Simulation summary

Crystal	Symmetry	Case	Functional	Volume per atom [Å^3/atom]	expt.
SrPb3	No. 221	biaxially strained by +3% in the (111) plane	PET-OMAD-S (machine-learned potential)	31	unstrained SrPb3 (P4/mmm): volume 30.84 Å³/atom (diffraction)
Ti3VO6	No. 65	-	PBE+U	11	-
HfZrSe3Te	P3m1	+0.5% biaxial strain in the (0001) plane	rev-vdW-DF2	26	-
WNbC2	No. 166	-	PET-OMat-S (machine-learned potential)	11	-
Li4Cd2SiGeO8	No. 6	-	MACE-MPA-0 (machine-learned potential)	12	-
InAl2PAs2	No. 44	-	PET-OMAD-S (machine-learned potential)	24	-
Al2B4N5P	No. 38	-	rev-vdW-DF2	11	-
PbSi5N8	I-4	-	GFN1-xTB (tight binding)	11	-
InAlP2	No. 115	ε_[001] = +1%, uniaxial	DFT-PBE	24	-
TiSn3S8	No. 166	biaxially strained by +1.5% in the (0001) plane	DFT-PBEsol	23	-
indium monosulfide (InS)	No. 12	-	PBE+D3(BJ)	23	InS (Pnnm): volume 23.29 Å³/atom (diffraction)
CsKSiF6	F-43m	+1.5% uniaxial strain along [110]	DFT-PBEsol	17	-
CoNi2Si6	No. 71	ε_[100] = -1%, uniaxial	PET-OMat-S (machine-learned potential)	13	-
β-potassium carbonate	-	-	DFT-PBE	17	K2CO3 (P21/c): volume 15.66 Å³/atom (diffraction)
barium zinc fluoride (BaZnF4)	No. 166	under 5 GPa	DFT (LDA)	13	BaZnF4 (Cmc21) at ambient pressure: volume 14.83 Å³/atom (150 K, diffraction)
tetragonal lead titanate	No. 99	under 16 GPa	DFT-PBEsol	11	PbTiO3 (P4mm) at ambient pressure: volume 12.63 Å³/atom (diffraction)
GaIn3O6	No. 6	-	DFT-PBEsol	12	-
AlBNP	P3m1	-	DFT-PBEsol	11	-
Cs4PdNiBi4	C2/m	-	WC	38	-
LaSb5O12	No. 166	biaxially strained by -1.2% in the (0001) plane	DFT-PBEsol	14	unstrained LaSb5O12 (R-3m): volume 13.96 Å³/atom (293 K, diffraction)
Cd2SeTe	No. 156	biaxially strained by +1.5% in the (0001) plane	DFT-PBE	34	-
Ca3GeS	No. 74	ε_[010] = -3%, uniaxial	DFT (LDA)	27	-
FeCoPtNi	No. 6	ε_[100] = -0.75%, uniaxial	EAM (force field)	12	-
Sc3AlN4	R-3m	-1% uniaxial strain along [11-20]	PET-OMAD-S (machine-learned potential)	10	-
MoCrS4	No. 187	-	r2SCAN+rVV10	17	-
Sr2CaMoO6	No. 225	-	DFT-PBEsol	14	Sr2CaMoO6 (P21/c): volume 13.79 Å³/atom (diffraction)
BaPbZr2O6	No. 38	-	WC	15	-
In2PAs	No. 122	ε_[001] = +0.5%, uniaxial	DFT (LDA)	26	-
Bi2Cr4O9	No. 55	-	PBE+U	14	-
Na2CdPb	F-43m	-	PET-OMat-S (machine-learned potential)	27	volume 25.22 Å³/atom (diffraction)
TaGeSi	No. 43	ε_[100] = +1.5%, uniaxial	DFT-r2SCAN	16	-
ZrMoSi2	R-3m	-	PET-MAD-S 1.6 (machine-learned potential)	17	-